compound  space group  system  method  result  lab value
HfTl$_{2}$F$_{6}$  Amm2, #38  -  HSE06  formation energy -2.97 eV/atom  -
ZnAl2Te4  I-42m  -  HSE06  calculated lowest direct bandgap 1.84 eV  -
Bi$_{4}$Ni$_{3}$Gd$_{3}$  I-43d, #220  -  PBE  site magnetic moment (max.) 6.97 Bohr magnetons; volume magnetization μ$_{0M}$ 0.35 T; spin polarization ratio at the Fermi energy (absolute value) 7 %; min(E$_{non}$-FM) − E$_{FM}$ -6 meV per magnetic atom  -
GaOHF$_{2}$  C2/c, #15  -  r2SCAN  formation energy -2.24 eV/atom  -
ordered Mg$_{0.5}$Zn$_{0.5}$O  Pna2$_{1}$, #33  -  PBE  shear modulus 44 GPa; Young modulus 118 GPa  -
WEuB$_{4}$  Cmmm, #65  -  r2SCAN  site magnetic moment (max.) 6.39 Bohr magnetons; volume magnetization μ$_{0M}$ 1.08 T; spin polarization ratio at the Fermi energy (absolute value) 72 %; min(E$_{non}$-FM) − E$_{FM}$ 17 meV per magnetic atom  -
K3Ni2F8  Pmma  -  r²SCAN+U  formation energy -2.59 eV/atom  -
Cs$_{2}$ReCl$_{6}$ (cesium hexachlororhenate(IV))  Fm-3m, #225  -  r²SCAN+rVV10, Reuss's bound at 300 K  Reuss bulk modulus K$_{R}$ at room temperature (r2SCAN) 13 GPa  -
Tm$_{4}$SiC$_{2}$  Cmcm, #63  -  r2SCAN  formation energy -0.62 eV/atom  -
SnPd$_{2}$U$_{2}$  P4/mbm, #127  -  r2SCAN  magnetic moment per atom 0.00 Bohr magnetons per atom  -
MgF$_{2}$ (magnesium difluoride)  Pnma, #62  without spin polarization  r²SCAN+U  volume per atom 11.6 Å³/atom  MgF2 (P42/mnm): volume = 10.88 Å³/atom (diffraction)
Sn$_{2}$Li$_{7}$  P-3m1, #164  -  r2SCAN  magnetic moment per atom 0.00 Bohr magnetons per atom  -